[HSE06@PBE] AsGa: calculated direct band gap = 0.865 eV [lab value: band gap 1.42 eV (300 K, bulk)]
[r²SCAN] Ca2H4Ni (Cmmm), substitutional Pb on the Ca site, 1 in 8: density of states within about 0.4 eV of the Fermi energy = 0.273 states/eV per atom
[PBEsol] WMnCo2P2 (Pmn21), (100) surface, 5.3 Å film: density of states within about 0.2 eV of the Fermi energy = 0.994 states/eV per atom, electron spin polarization in an energy window around EF = 5.91 %, maximum atom-resolved spin moment = 2.916 μ_B
[PBE] OS3Zn4 (P-43m): volume per atom = 18.0 Å³ per atom
[r²SCAN] IMoP (P63mc): density of states within about 0.2 eV of the Fermi energy = 0.247 states/eV per atom
[PBEsol] Pb3Se4Sn (Pm-3m): calculated density = 7.845 g/cm³, mean nearest-neighbor separation = 3.035 Å, unit-cell parameter a = 6.069 Å, average nearest-neighbor distance around Sn (CN = 6) = 3.035 Å, average nearest-neighbor distance around Pb (CN = 6) = 3.035 Å
[LDA] B4N3P (Cm), (010) face, 6.8 Å film (remark: doubtful: it includes the strain energy of another functional's geometry): specific surface energy = 0.91 J m-2
[HSE03] OS2Se3Sn3, two-dimensional (2D) nanosheet: IP = 6.57 eV
[PBEsol] CoGeNiSi (Pmc21), (010) face, 11.6 Å film: mean nearest-neighbor separation = 2.264 Å, separation of the film's two opposite outermost atomic planes = 10.33 Å, separation of the closest pair of atoms = 2.217 Å
[PBE] TlSe-type InTe2Tl: incompressibility = 20 GPa [lab value: bulk modulus 19.4 GPa (tetragonal TlSe-type (B37), powder, high-pressure synchrotron XRD)]
[PBEsol] MgMn4O6 (P-1), neutral O vacancy (site 3 of 3), 33-atom cell: net spin magnetization integrated over the cell = 6 μ_B, maximum atom-resolved spin moment = 3.742 μ_B
[rigid-ion Morse (force field)] α-quartz GeO2 (P3221), (0001) face, 5.8 Å film: specific surface energy = 2.29 J m-2